Compound, Space group, Case, Theory, Remark, Result, measured
orthorhombic AlPtLaGe, Cmcm, -, GGA-PBEsol, -, formation energy per atom -1.0 eV/atom, -
Hf3ZrNi4Ga2Sb2, C2, +2.4% uniaxial strain along [001], HSE, -, "computed direct gap Eg,dir 0.555 eV; E(ε) − E(0) 6.473 meV/atom; tension-positive uniaxial stress 4.974 GPa", -
monoclinic In4Mg4Ge, Cm, -, GGA-PBEsol, -, DOS near EF (about ±0.2 eV) 0.418 states/eV per atom, -
tetragonal dihafnium silicide, I4/mcm, "ε_[100] = +1.5%, uniaxial", r²SCAN, -, volume per atom 19 Å³ per atom, -
theta-tantalum(III) nitride, -, "(10-10) biaxial strain, ε = -2.4%", MACE-MPA-0 (machine-learned potential), -, "E(ε) − E(0) 31.04 meV/atom; average in-plane normal stress (+ tensile, − compressive) -20.08 GPa", -
WP, P63/mmc, -, HSEsol, doubtful: it includes the strain energy of another functional's geometry, structural energy difference relative to the Pnma form 808.6 meV/atom, -
trigonal HfBaN2O8, P-3m1, -, r²SCAN, -, median optical transition energy E_med 10.24 eV, -
monoclinic C34H28N4, C2/m, -, DFT-LDA, -, volume per atom 9 Å³ per atom, "volume = 10.25 Å³/atom (296 K, diffraction)"
tetragonal SnCd3S3Se, P4/mmm, in the Cd3ZnS3Se lattice, SOGGA, -, reflectance at 589 nm 45.68 %; n at 589 nm 3.474; optical extinction coefficient at a wavelength of 589 nm 2.359; n at 193 nm 1.291; optical extinction coefficient at a wavelength of 193 nm 1.955, -
triclinic AgSb2Br12, P-1, "+2.4% equibiaxial strain in (001), other strain components zero", DFT-LDA, -, DOS near EF (about ±0.4 eV) 0.601 states/eV per atom, -
tetragonal Ni3PdFeCo3, P4mm, -, GGA-PBEsol, -, cell length a 2.500 Å; c 14.24 Å; density 9.614 g/cm3; mean nearest-neighbour distance 2.469 Å, -
hexagonal InHf4C2Sb, P-6m2, -, r²SCAN, "doubtful: the average over energy may be far from the value at the Fermi level itself, and can even change the other way", DOS near EF (about ±0.2 eV) 0.323 states/eV per atom, -
monoclinic As4Se2S3, C2/c, "ε_[100] = -3.6%, uniaxial", HSE06+D3(BJ), -, computed energy gap 1.2 eV, -
Ru2In3Pb, Pmma, -, MACE-MPA-0 (machine-learned potential), -, transverse acoustic velocity vT in polycrystalline form 2.014 km/s; Debye temperature from elastic constants 238.1 K, -
Ni5CuSi4, P4/mmm, -, vdW-DF-cx, doubtful: it includes the strain energy of another functional's geometry, formation energy per atom -0.3 eV/atom, -
monoclinic C3H3ClN2O3, P2_1/m, -, r²SCAN+D4, -, directional harmonic mean hole mass ⟨1/mh*⟩⁻¹ 3.528 m_0, -